Ni8 Ti1 Y3 (R3m) / DFT (r2SCAN) / N_4d(E_F) of Y in states/(eV·Y atom): 0.44 / N_3d(E_F) of Ti in states/(eV·Ti atom): 1.28 / N_3d(E_F) of Ni in states/(eV·Ni atom): 0.45
Ca2 Cu2 Sn1 (Immm) / DFT (r2SCAN) / elastic shear modulus: 29.8 GPa / modulus of elasticity: 76.3 GPa / Poisson's ratio: 0.28 / ρ: 4.95 g/cm3 / bulk modulus B: 56.6 GPa / universal anisotropy index (5G_V/G_R + K_V/K_R − 6): 0.69
Cu1 I1 P4 S3 (Cmce) / r²SCAN+rVV10 / average Cu Bader charge: 0.38 e / average P Bader charge: 0.47 e / average S Bader charge: -0.62 e / average I Bader charge: -0.41 e
Mg1 Sb1 Zr1 (P4/nmm) / DFT (r2SCAN) / electric field gradient V_zz at Mg: -1.72 ×10²¹ V/m² / EFG asymmetry (Mg): 0.00 / magnitude of the Mg quadrupole coupling constant: 8.26 MHz / highest NQR transition frequency for Mg: 2.48 MHz / electric field gradient V_zz at Zr: 2.47 ×10²¹ V/m² / EFG asymmetry (Zr): 0.00
H1 P1 Sr1 Tc1 (P4/nmm) / DFT (r2SCAN) / Tc 4d PDOS per atom integrated over occupied states: 6.3 / centre of gravity of the occupied Tc 4d states with respect to the Fermi energy: -2.48 eV / P 3p PDOS per atom integrated over occupied states: 3.8 / centre of gravity of the occupied P 3p states with respect to the Fermi energy: -3.84 eV / H 1s PDOS per atom integrated over occupied states: 1.6 / centre of gravity of the occupied H 1s states with respect to the Fermi energy: -2.96 eV
Ba1 S4 Sc2 (Pnma) / hybrid DFT (HSE06) / calculated band-gap energy: 2.26 eV
HfPt6Sb (P4/mmm) / DFT (r2SCAN) / colour parameter L*: 80 / CIE a*: -2 / colour coordinate b*: 0.00 / CIELAB chroma C*: 2
Ba1 O6 Pu1 Y1 (P-31c) / r²SCAN+U / Pu–O nearest-neighbor distance: 2.00 Å / Y–O nearest-neighbor distance: 2.26 Å / Ba–O nearest-neighbor distance: 2.72 Å
brannerite-type zinc metavanadate (C2/m) / DFT (r2SCAN) / elastic shear modulus: 37.4 GPa / modulus of elasticity: 93.1 GPa / Poisson's ratio: 0.24 / ρ: 4.36 g/cm3 / bulk modulus B: 28.0 GPa / universal anisotropy index (5G_V/G_R + K_V/K_R − 6): 5.8; vs experimental value: bulk modulus = 129 GPa (monoclinic ambient phase, 300 K, high-pressure synchrotron powder XRD); ZnV2O6 (C2): density = 4.38 g/cm³ (single crystal, X-ray density)
Al1 N2 V4 Zn1 (P-6m2) / DFT (r2SCAN) / E_form: -0.83 eV/atom
Ir1 La1 Ni1 P1 Sn1 (P4/nmm) / DFT (r2SCAN) / unscreened plasma frequency: 3.30 eV / rms electron group velocity at E_F: 3.69 ×10⁵ m/s / ρ_0 × λ: 19.3 ×10⁻¹⁶ Ω m² / ω_p,min: 2.49 eV / largest principal plasma frequency: 3.63 eV / resistivity scaling figure of merit ρλ for the best axis: 16.7 ×10⁻¹⁶ Ω m²
CuAlSe2 (copper aluminium diselenide) (P42/m) / r²SCAN+rVV10 / K_0: 18 GPa; vs experimental value: CuAlSe2 (chalcopyrite, I-42d): bulk modulus = 84 GPa
Ag5 Ga1 Te6 (C2/m) / r²SCAN+rVV10 / mean Bader atomic volume of silver: 19.7 Å3 / mean Bader atomic volume of gallium: 15.6 Å3 / mean Bader atomic volume of tellurium: 30.0 Å3
Au5 Mg3 (Cmmm) / DFT (r2SCAN) / Au 5d PDOS per atom integrated over occupied states: 9.8 / centre of gravity of the occupied Au 5d states with respect to the Fermi energy: -4.92 eV
AuSn3As2 (Immm) / DFT (r2SCAN) / Au 5d PDOS per atom integrated over occupied states: 9.6 / centre of gravity of the occupied Au 5d states with respect to the Fermi energy: -4.77 eV / Sn 5s PDOS per atom integrated over occupied states: 1.6 / centre of gravity of the occupied Sn 5s states with respect to the Fermi energy: -6.68 eV / Sn 5p PDOS per atom integrated over occupied states: 2.3 / centre of gravity of the occupied Sn 5p states with respect to the Fermi energy: -3.69 eV
Ba1 Rh1 Zn3 (Imma) / DFT (r2SCAN) / E_form: -0.40 eV/atom
AuInTe2 (I-42m) / r²SCAN+rVV10 / electron DOS effective mass: 0.28 m0 / conduction band effective density of states N_c at 300 K: 3.7e+18 cm^-3 / energy separation between the two lowest conduction bands: 1.13 eV / effective hole mass: 0.46 m0 / m_h* (DOS): 1.8 m0 / N_V (300 K): 6e+19 cm^-3
Al1 Ti1 V2 (F-43m) / DFT (r2SCAN) / Ti–Al nearest-neighbor distance: 2.70 Å / Ti–V nearest-neighbor distance: 2.70 Å / d_NN(V–V): 2.70 Å
Al1 Cs3 Ge2 O7 (C2/c) / DFT (r2SCAN) / E_form: -2.23 eV/atom
Ce2ZrS5 (Pnma) / hybrid DFT (HSE06) / calculated smallest direct gap: 1.72 eV
La3IrAu2 (C2/m) / DFT (r2SCAN) / optical reflectivity R at 450 nm: 30 % / optical reflectivity R at 550 nm: 74 % / optical reflectivity R at 633 nm: 76 % / optical reflectivity R at 650 nm: 75 %
Al1 Ga4 Zn4 (I4/mmm) / DFT (r2SCAN) / colour parameter L*: 95 / CIE a*: -1 / colour coordinate b*: -2 / CIELAB chroma C*: 2
Mn2SiO3(OH)2·H2O (Pca21) / r²SCAN+U+rVV10 / c-axis electron effective mass: 0.43 m0 / electron effective mass along the a axis: 0.44 m0 / b-axis electron effective mass: 0.47 m0
Cs2 Sc1 Te3 (Cmcm) / r²SCAN+rVV10 / Te 5p PDOS per atom integrated over occupied states: 4.8 / centre of gravity of the occupied Te 5p states with respect to the Fermi energy: -2.08 eV